H₆₂Mg₄₈O₁₄₇Si₃₄ [Pm] was studied in PBE+D3, Reuss's bound, as under hydrostatic pressure (remark: it relaxed far from the starting structure), where its bulk modulus B0 equals 62 GPa.
fluorite CaF₂ was studied in vdW-DF3-opt2, where its formation enthalpy equals -4.1 eV/atom. Experiment gives it a formation enthalpy of -1228 kJ/mol (298 K).
Lu₅Sn₃ [P6₃/mcm] was studied in BEEF-vdW, where its cell length a equals 8.797 Å and its c-axis length equals 6.394 Å.
Within HSE, AuCdCsS₂ [Cmme] is found to have an average volume per atom of 30 Å³/atom. Experimentally, it has a volume of 27.93 Å³/atom (diffraction).
Within SCAN, cubic InP [F4̄3m] is found to have a bulk modulus B0 of 69 GPa. When it is measured, the bulk modulus is 71 GPa (from measured elastic constants).
Within HSEsol, CsHO [Cmc2₁] is found to have a formation enthalpy of -1.4 eV/atom. In experiments on CsHO (Cmcm), the formation enthalpy is -97.72 kcal/mol (298 K).
CoTa2O6 [P42/mnm] was studied in HSEsol, where its static dielectric constant equals 28. When it is measured, the static permittivity is 29 (ceramic, at microwave frequency).
rock salt OU was studied in r2SCAN+rVV10, corrected for spin-orbit coupling, where its formation enthalpy equals -2.6 eV/atom.
scheelite-type O₄PbW [I4₁/a] was studied in HSEsol, where its average volume per atom equals 15 Å³/atom. As measured, O4PbW (I41/a) has a volume of 14.81 Å³/atom (290 K, diffraction).
Within AFQMC, γ-Ge₃N₄ [Fd3̄m] (at the r2SCAN geometry) (remark: in a supercell of 14 atoms, carried to the infinite crystal by the RPA) is found to have an average volume per atom of 10 Å³/atom.
spinel Cr₂O₄Zn was studied in r2SCANh, where its average volume per atom equals 10 Å³/atom. In the lab, it shows a volume of 10.32 Å³/atom (298 K, diffraction).
Ce₂O₃ [P3̄m1] was studied in SCAN, where its formation enthalpy equals -3.6 eV/atom. When it is measured, the formation enthalpy is -1796.2 kJ/mol, or -3.7233 eV/atom (298 K).